When Cs$_{2}$CmBr$_{6}$ (P$\bar{3}$m1, No. 164) is calculated with HSE06, the calculated bandgap is 0.0 eV.
We ran HSE06 on Ba8AsP3Br4 (R-3m) and found that its calculated bandgap is 1.8 eV.
We ran HSE06 on Fr5RbF6 (C2/m) and found that its calculated bandgap is 6.3 eV.
We ran HSE06 on Eu$_{4}$Mg$_{3}$H$_{14}$ (P$\bar{6}$2m, No. 189) and found that its calculated bandgap is 2.2 eV.
When CaSn$_{2}$Ge (P4/mmm, No. 123) is calculated with r²SCAN, the calculated bandgap is 0.0 eV.
When CdNiCl$_{5}$ (C2/c, No. 15) is calculated with r2SCAN+U, the calculated bandgap is 0.6 eV.
When tetragonal Ruddlesden–Popper Ca$_{3}$Mn$_{2}$O$_{7}$ is calculated with GW (G₀W₀@r2SCAN), the calculated bandgap is 2.9 eV. As measured, Ca3Mn2O7 (Cmc21) has a band gap of 1.29 eV (polycrystal, 295 K, diffuse reflectance).
We ran r²SCAN on Cr$_{5}$Si (Cmmm, No. 65) and found that its calculated bandgap is 0.0 eV.
We ran HSE06 on Cs3CeU2Te6 (C2/m) and found that its calculated bandgap is 0.8 eV.
When Ba$_{3}$Ga$_{2}$Sb$_{4}$ (C2/m, No. 12) is calculated with r2SCAN+rVV10, the calculated bandgap is 0.0 eV.
We ran HSE06 on Fr2PtH2 (I4/mmm) and found that its calculated bandgap is 2.0 eV.
We ran HSE06 on Ba$_{3}$LuRu$_{2}$O$_{9}$ (P6$_{3}$/mmc, No. 194) and found that its calculated bandgap is 1.6 eV.
When BaEr2ZnO5 (Pnma) is calculated with r²SCAN (remark: 4f levels left out), the calculated bandgap is 3.7 eV.
We ran r²SCAN on CaAg$_{2}$Au$_{4}$Ga (R$\bar{3}$m, No. 166) and found that its calculated bandgap is 0.0 eV.
When BaTeO$_{3}$ (barium tellurite) (Pnma, No. 62) is calculated with r²SCAN, the calculated bandgap is 3.9 eV. Measurements on BaTeO3 (P21/m) find an optical gap of 3.8 eV (from a Tauc plot for direct transitions, at an unstated temperature, by diffuse reflectance, on a powder).
We ran HSE06 on Na$_{2}$SrSnS$_{4}$ (R3c, No. 161) and found that its calculated bandgap is 3.3 eV. In the lab, Na2SrSnS4 (R3c) shows a band gap of 3.12 eV (trigonal).